formula & space group & system & experiment & theory & remark & computed band gap [eV] \\
\hline
yttrium tribromide & C2/m & - & - & LDA & - & 3.40 \\
Mg$_{2}$PtAl & P6$_{3}$/mmc & - & - & r2SCAN & - & 0.00 \\
GaInNAs & Pmn21 & -3% biaxial strain in the (001) plane & - & HSE06 & - & 0.00 \\
InCu3 & P-6m2 & - & - & mBEEF & - & 0.00 \\
Cu$_{2}$ZrTe$_{3}$ & C2/m & - & - & HSEsol & - & 0.32 \\
In$_{2}$AlSbAs$_{2}$ & Cm & - & - & M06-SX & - & 0.91 \\
CsGeP & P3m1 & - & - & GW (G0W0@HSE06) & - & 0.85 \\
Na$_{2}$GeMoN$_{4}$ & I-4 & +0.8% uniaxial strain along [001] & - & PBEsol & - & 1.71 \\
MgZn$_{5}$S$_{4}$Te$_{2}$ & P3m1 & - & - & HSE06 & - & 1.22 \\
Ca2STe & R-3m & - & - & LDA & - & 0.96 \\
CsZn2BO3Cl2 & R32 & biaxially strained by -0.5% in the (0001) plane & - & HSE06 & - & 5.55 \\
Al$_{3}$As$_{2}$Sb & I-4m2 & +0.75% biaxial strain in the (110) plane & - & HSE06 & - & 1.73 \\
chalcopyrite CuBS$_{2}$ & - & +4.5% uniaxial strain along [001], other dimensions held & unstrained CuBS2 (I-42d): band gap 3.61 eV (powder, UV-Vis diffuse reflectance) & HSE06 & - & 3.08 \\
Si3Ge7 & R3m & +2% biaxial strain in the (0001) plane & - & r2SCAN+SOC & - & 0.31 \\
Sr$_{2}$Mg$_{3}$O$_{5}$ & Immm & -0.8% uniaxial strain along [001] & - & LDA (VWN) & - & 1.86 \\
MgTaRuIr & F-43m & - & - & r2SCAN & doubtful: the gap is so narrow that the bands may be crossed or inverted & 0.10 \\
MgPb$_{2}$SnS$_{4}$ & P2/m & - & - & LC-ωPBE & - & 3.93 \\
CaYNi$_{2}$ & P4/mmm & - & - & HSE06 & - & 0.00 \\
SrMn$_{2}$C$_{2}$ & I4/mmm & - & - & SCAN & - & 0.00 \\
ordered Mg$_{0.25}$Cd$_{0.25}$Zn$_{0.5}$S & Cm & +2.4% biaxial strain in the (001) plane & - & HSE06 & - & 2.96 \\
Mg$_{2}$AuCu & P4/mmm & - & - & HSE06 & - & 0.00 \\
caesium iodide & P6$_{3}$/mmc & - & CsI (Pm-3m): band gap 6.4 eV (host lattice of activated phosphor) & HSE06 & - & 4.81 \\
Ru3Zn & I4/mmm & - & - & r2SCAN & - & 0.00 \\
wurtzite CdS & P63mc & at 1.5 GPa & CdS (wurtzite, P63mc) at ambient pressure: band gap 2.53 eV (300 K) & HSE06 & - & 2.04 \\
Ag$_{7}$AuSn$_{2}$Sb$_{2}$ & Fmm2 & - & - & rMS-RPBEl & - & 0.00 \\
Cu2HgIn2Se5 & Cm & - & - & HSE06 & - & 0.40 \\
ScW$_{5}$ & Cmmm & - & - & HSE03+SOC & - & 0.00 \\
CrNb$_{2}$CN$_{2}$ & Immm & +3% biaxial strain in the (010) plane & - & PBEsol+DMFT & - & 0.00 \\
Al$_{6}$P$_{5}$As & C222 & at 2 GPa & - & HSE06 & - & 2.12 \\
CuGaC$_{4}$P$_{4}$ & P-43m & - & - & PBEsol & - & 2.85 \\
ordered YHg$_{0.75}$Zn$_{0.25}$ & P4/mmm & at 8 GPa & - & r2SCAN+SOC & - & 0.00 \\
ordered Mg$_{0.5}$Cd$_{0.25}$Zn$_{0.25}$Se$_{0.5}$S$_{0.5}$ & C2 & - & - & vdW-DF & - & 1.91 \\